Measurements on SiC (3C, F-43m) at ambient pressure find a smallest direct gap of 6.0 eV (298 K). With HSE06, we obtain for 8H-carborundum (under an applied pressure of 2.5 GPa) a computed E<sub>g</sub> (direct) of 3.883 eV. Calculations on cubic NbPtGa (F-43m, No. 216) with PET-OMAD-S (machine-learned potential) yield a speed of sound (longitudinal, polycrystalline) of 4.781 km s⁻¹, a speed of sound (shear waves, polycrystal) of 2.429 km s⁻¹ and an elastic Debye temperature θ<sub>D</sub> of 309.1 K. When ZrAl3 (I4/mmm) at ambient pressure is measured, the volume is 17.26 Å³/atom (diffraction). With HSE06, we obtain for ZrAl3 (Pm-3m) (at 12 GPa) a volume per atom of 15.6 A^3/atom. Calculations on TiNb5N3 (Cm) with PBEsol yield a density of states within about 0.2 eV of the Fermi energy of 0.345 states/eV per atom, a G<sub>H</sub> of 136.0 GPa, an aggregate Young's modulus Y (VRH) of 348.8 GPa, a Voigt-Reuss-Hill Poisson ratio ν<sub>VRH</sub> of 0.282, a speed of sound (longitudinal, polycrystalline) of 7.542 km s⁻¹ and a speed of sound (shear waves, polycrystal) of 4.153 km s⁻¹.